Calculated properties

Zr3Ni4Sb2As2 in I-42m | r2SCAN meta-GGA | calculated energy gap 0.58 eV
CoSn<sub>4</sub> in P4/nbm, +0.5% (001) biaxial strain | r2SCAN meta-GGA (remark: doubtful) | calculated energy gap 0.00 eV
ordered Hf<sub>0.5</sub>Zr<sub>0.5</sub>Mo<sub>2</sub>O<sub>8</sub> in Pm, -0.8% (001) biaxial strain | CAM-B3LYP | calculated energy gap 7.95 eV
ordered Zr<sub>0.5</sub>Ti<sub>0.5</sub>O<sub>2</sub> in Pmmm, [010] axis strained by +2.4%, remaining dimensions unchanged | PBE0 | calculated energy gap 4.11 eV [measured: unstrained Zr0.5Ti0.5O2 (alloy, Pbcn): band gap = 3.65 eV (diffuse reflectance at room temperature)]
GdScCu<sub>4</sub> in P2<sub>1</sub>/m | HSE12s | calculated energy gap 0.00 eV
C2N2Te3 in Pnma | HSE06+D3(BJ) | calculated energy gap 2.32 eV
C4H12Br4FeAs in F-43m, at 1 GPa | r2SCAN+D3(BJ) | calculated energy gap 1.74 eV
V<sub>2</sub>Se in P4/nmm, +2.4% uniaxial deformation along [001] | HSEsol | calculated energy gap 0.00 eV
LaTaO<sub>4</sub> in I4<sub>1</sub>/amd | HSE06 hybrid DFT | calculated energy gap 6.10 eV
half-Heusler ZrIrAs in F-43m | DFT (PBEsol) | calculated energy gap 0.46 eV
La<sub>3</sub>Cr<sub>2</sub>N<sub>6</sub> in I4/mmm, magnetic moments reversed on every other (110) plane | MS-PBEl | calculated energy gap 0.00 eV
Ta<sub>3</sub>GaC<sub>2</sub> in P6<sub>3</sub>/mmc | HSE06 hybrid DFT | calculated energy gap 0.00 eV
Nb<sub>6</sub>Cr<sub>2</sub>Sn in Imm2, -1.5% (001) biaxial strain | r2SCAN meta-GGA | calculated energy gap 0.00 eV
NbCoNiAl in F-43m, -1.5% biaxial strain in the (001) plane | SOGGA11 | calculated energy gap 0.00 eV
NbC in Immm | DFT (PBEsol) (remark: doubtful: the cell isn't fully relaxed) | calculated energy gap 0.00 eV [measured: NbC (phase not stated): band gap = 0 eV (a metal, no gap)]
PdAgZnAl in P4<sub>2</sub>/mmc | HSEsol | calculated energy gap 0.00 eV